With MS2, we obtain for Ga<sub>2</sub>Ru<sub>2</sub>YB in No. 123 a volume of 15.4 Å³/atom.
Calculations on InGd<sub>2</sub> in No. 194 with PBEsol yield a volume of 27.6 Å³/atom. Experimentally, it has a volume of 28.57 Å³/atom (diffraction).
Calculations on NiSi in Pmmn with r²SCAN+SOC yield a volume of 11.2 Å³/atom. Experimentally, NiSi (Pnma) has a volume of 12.15 Å³/atom (diffraction).
With HSE06, we obtain for W in Pm-3n a volume of 16.1 Å³/atom. In experiments on W (Pm-3n), the volume is 16.42 Å³/atom (diffraction).